crystal  symmetry  method  compression modulus [GPa]  experimental value
Y2Cu(SO4)2(TeO3)2  P-1, no. 2  r²SCAN+U  58  -
chalcopyrite silver aluminium sulfide  -  r2SCAN meta-GGA  70  -
diindium triselenide (In2Se3)  R3m, no. 160  r2SCAN meta-GGA  25  bulk modulus = 40 GPa (3-layer polytype, powder, synchrotron XRD in diamond anvil cell)
SrMgZnTeO6  P-3, no. 147  r2SCAN meta-GGA  102  -
Ag2Be7Te8  P-4m2, no. 115  r²SCAN+rVV10  61  -
PdIBr  P212121, no. 19  r2SCAN meta-GGA  8  -
InAl4Sb5  I-4  r²SCAN+rVV10  55  -
Be2SiCN4  I-42m, no. 121  r2SCAN meta-GGA  286  -